First-principles data

Ga₂In₃Te₅ in I4/mmm by r²SCAN -> volume 28.4 Å³ per atom
AsBi₃Ga₃In in Pmm2 by r²SCAN -> volume 31.0 Å³ per atom
GdRuSi in P4/nmm by MACE-MPA-0 (machine-learned potential) -> volume 19.8 Å³ per atom; vs experiment: volume 19.11 Å³/atom (diffraction)
BiSSc₂ in R-3m by MACE-MPA-0 (machine-learned potential) -> volume 21.9 Å³ per atom
LaPd₂Zr in P4/mmm by r²SCAN -> volume 21.5 Å³ per atom
As₂GaIn₃Sb₂ in Amm2 by GGA-PBEsol -> volume 31.5 Å³ per atom
Ag₆Au₃Cu in C2 by r²SCAN -> volume 16.8 Å³ per atom
CsRbK2Na4Se4 in I4mm by HSE -> volume 31.0 Å³ per atom
PtTaZn₂ in P4mm by r²SCAN -> volume 15.0 Å³ per atom
AlW₂ in P-3m1 by SevenNet-l3i5 (machine-learned potential) -> volume 15.8 Å³ per atom
BiInO₃ (bismuth indate) in Pnma by MACE-MPA-0 (machine-learned potential) -> volume 14.2 Å³ per atom; vs experiment: volume 13.99 Å³/atom (diffraction)
Mo₄S₅Se₂Te in Pm by PET-MAD-S 1.6+D3(BJ) (machine-learned potential) -> volume 19.6 Å³ per atom